In<sub>4</sub>P<sub>2</sub>AsSb [Cm, monoclinic], (010) surface, 4.4 Å film | DFT-PBE | computed minimum direct band gap: 1.664 eV
Mg<sub>5</sub>HgS<sub>4</sub>Se<sub>2</sub> [Cm, monoclinic] | PET-OMAD-S (machine-learned potential) | K<sub>0</sub>: 53 GPa
ScAl2InN4 [Cmmm] | DFT-PBE (remark: doubtful) | electron band mass: 0.32 m_0
GeSiCSn [P3m1, trigonal], (11-20) surface, 7.4 Å film | DFT-PBEsol | electron affinity (EA): 4.34 eV
Mn2IrGe [F-43m], Sn substituting for Ge, 1 in 8 | DFT (r2SCAN) (remark: doubtful: it includes the strain energy of another functional's geometry) | substitution energy E<sub>sub</sub>: -0.01 eV
trigonal tellurium [P3<sub>2</sub>21, trigonal], (0001) surface, 13.9 Å film | DFT-PBE | work function φ: 4.55 eV [expt.: Te (P3121): work function 4.95 eV]
Mn<sub>2</sub>OS [R-3m, rhombohedral] | DFT-PBEsol (remark: not the ground state) | lattice parameter a: 3.238 Å | lattice parameter c: 16.18 Å
ordered Sn<sub>0.2</sub>Si<sub>0.3</sub>Ge<sub>0.5</sub> [Cm, monoclinic], neutral V<sub>Sn</sub> (site 1 of 2), 30-atom cell | DFT-PBEsol | average nearest-neighbor outward relaxation at the defect site: -0.684 Å | maximum displacement of a host atom from its unrelaxed position: 2.131 Å
lanthanum yttrium oxide [P3m1, trigonal], (11-20) surface, 3.8 Å film | DFT-PBE | electron affinity (EA): 1.52 eV
Hf2ZrTiS8 [C2/m], sheet, 1 layer | DFT (LDA) | directional harmonic mean hole mass ⟨1/m<sub>h</sub>*⟩⁻¹: 0.193 m_0
hexagonal tungsten mononitride [P-6m2, hexagonal], (11-20) surface, 5.7 Å film | DFT (LDA) | E<sub>surf</sub>: 2.19 J m⁻²
AgInSTe [R3m] | SevenNet-l3i5 (machine-learned potential) | second-order elastic constant C<sub>11</sub>: 71.70 GPa | second-order elastic constant C<sub>12</sub>: 46.80 GPa | second-order elastic constant C<sub>13</sub>: 39.66 GPa | second-order elastic constant C<sub>33</sub>: 70.09 GPa | second-order elastic constant C<sub>44</sub>: -2.96 GPa